First-principles data

Within DFT-r2SCAN, Nb6Si5 in Ibam is found to have a bulk modulus B of 197 GPa.
Sm3InN in Pm-3m was studied in DFT-r2SCAN, where its bulk modulus B equals 86 GPa.
chromium orthoniobate in C2/m, monoclinic was studied in r²SCAN+U, where its bulk modulus B equals 162 GPa. In experiments on CrNbO4 (alloy, P42/mnm), the bulk modulus is 180 GPa.
Within DFT-r2SCAN, YSc2S4 in Cmcm, orthorhombic is found to have a bulk modulus B of 89 GPa.
Zn2GaO2N in P6_3mc, hexagonal was studied in DFT-r2SCAN, where its bulk modulus B equals 166 GPa.
Within DFT-r2SCAN, Mn4RuGe in Cmmm, orthorhombic is found to have a bulk modulus B of 113 GPa.
Within DFT-r2SCAN, TaVW in Imma, orthorhombic is found to have a bulk modulus B of 244 GPa.
Within r²SCAN+rVV10, BaCd in Pm-3m is found to have a bulk modulus B of 24 GPa.
Cu5MgO8 in I-4m2, tetragonal was studied in r²SCAN+U, where its bulk modulus B equals 175 GPa.
Within r²SCAN+rVV10, La3O3Se in R-3 is found to have a bulk modulus B of 87 GPa.
Within DFT-r2SCAN, CuMg2InS4 in I-42m, tetragonal is found to have a bulk modulus B of 66 GPa.
Within r²SCAN+D4, 1T-PtSe2 in P-3m1 is found to have a bulk modulus B of 42 GPa.